First-principles data

formula  symmetry  theory  computed band gap [eV]  experiment
BaCa₂As₂O₈  R3̄  DD-r2SCANH with spin-orbit coupling  7.73  -
CuRb₂Sb  Cmcm  DFT-r2SCAN  1.48  -
PbSrO₂  C2/c  r2SCAN+rVV10  1.70  -
orthorhombic MgGeN2  Pna21  TASK  4.23  MgGeN2 (Pna21): band gap 4.28 eV (film, optical transmittance)